Calculated properties

We ran r2SCAN on YAgGe (P-62m) (-3% uniaxial strain along [11-20], other dimensions held) (remark: doubtful: the k-mesh, or the interpolation on it, may be too coarse) and found that its density of states within about 0.2 eV of the Fermi level is 0.105 states/eV per atom. When Fe4Pd (No. 69) is calculated with MACE-MPA-0 (machine-learned potential), the lowest optical phonon at the zone centre (negative if imaginary) is 19.79 cm⁻¹. When tungsten disulphide (No. 194) (at a pressure of 3 GPa) is calculated with GFN1-xTB (tight binding), the volume is 16.3 Å³/atom. In the lab, WS2 (P63/mmc) at ambient pressure shows a volume of 17.68 Å³/atom (diffraction). When HfO8Ti3 (No. 3) ((001) plane strained biaxially by +2%) is calculated with PBEsol (remark: doubtful), the mean electron effective mass is 2.53 m_e. When O6Si2Ti (No. 5) ((001) plane strained biaxially by -0.8%) is calculated with rigid-ion Morse (force field), the energy relative to the unstrained cell is 0.392 meV/atom and the mean in-plane stress, positive in tension is -0.549 GPa. We ran PET-OMat-S (machine-learned potential) on AgBiBr5Cs2I (No. 107) (at a pressure of 4 GPa) and found that its volume is 34.2 Å³/atom. We ran PBEsol on MnFeNi2 (Cmmm) and found that its calculated band gap is 0.00 eV. When LISe (No. 33) (biaxially strained by -3% in the (010) plane, cell otherwise fixed) is calculated with WC, the hole mass (harmonic mean over directions) is 0.462 m_e, the energy relative to the unstrained cell is 11.76 meV/atom and the mean in-plane stress, positive in tension is -2.529 GPa. When C3GeSi3Sn (No. 25) (+3% strain applied along the [100] axis) is calculated with PET-MAD-S 1.6 (machine-learned potential), the energy relative to the unstrained cell is 9.771 meV/atom and the uniaxial stress, positive in tension is 7.401 GPa. We ran LDA on ClLiPY (No. 160) ((0001) plane strained biaxially by +1.5%) and found that its mean electron effective mass is 0.80 m_e. When zinc-blende GaAs (F-43m) is calculated with HSEsol, the calculated band gap is 0.90 eV. In the lab, it shows a band gap of 1.42 eV (sphalerite, 298 K). We ran PET-MAD-S 1.6 (machine-learned potential) on Cl8Na2Ti3 (No. 160) and found that its formation energy is -1.84 eV/atom. When C7Si6Zr (No. 119) is calculated with PET-OMat-S (machine-learned potential), the volume is 11.3 Å³/atom. We ran PBEsol on polar orthorhombic zirconium oxide (+2.4% strain applied along the [001] axis) and found that its longest distance from O to its first shell of neighbours is 2.261 Å and its mean transverse strain is -0.555 %. When Al7Co (No. 47) ((001) plane strained biaxially by +1%) is calculated with PBEsol, the longest distance from Al to its first shell of neighbours is 2.930 Å and the strain normal to the (001) plane is -0.722 %. When As3In4P (No. 215) ((001) plane strained biaxially by +2.4%) is calculated with r2SCAN, the volume is 28.3 Å³/atom. We ran r2SCAN on Pt2O (P-3m1) (remark: doubtful) and found that its density of states within about 0.2 eV of the Fermi level is 0.083 states/eV per atom. We ran RPBE on MgCd2SeTe2 (Cm) (+3% uniaxial strain along [010]) and found that its energy relative to the unstrained cell is 3.483 meV/atom and its uniaxial stress, positive in tension is 1.079 GPa. We ran PBEsol on niobium(IV) oxide (No. 88) (-0.8% strain applied along the [001] axis) (remark: doubtful: the gap is so narrow that the bands may be crossed or inverted) and found that its calculated band gap is 0.10 eV. When NbO2 (distorted rutile, body-centred tetragonal, I41/a) is measured, the band gap is 0.88 eV (film, resistance versus temperature). When CoF2 (P42/mnm) is calculated with r2SCAN0, the calculated band gap is 6.54 eV. We ran PBEsol on HfN2Ta (No. 187) and found that its formation energy is -1.60 eV/atom. We ran rVV10 on AlBTi3 (No. 221) (lattice fixed to that of Ti3AlC) and found that its density of states within about 0.2 eV of the Fermi level is 0.569 states/eV per atom. We ran r2SCAN on AlGa3InP5 (No. 160) and found that its volume is 21.3 Å³/atom. When Ca2H6Os (No. 225) is calculated with PBEsol, the volume is 10.2 Å³/atom.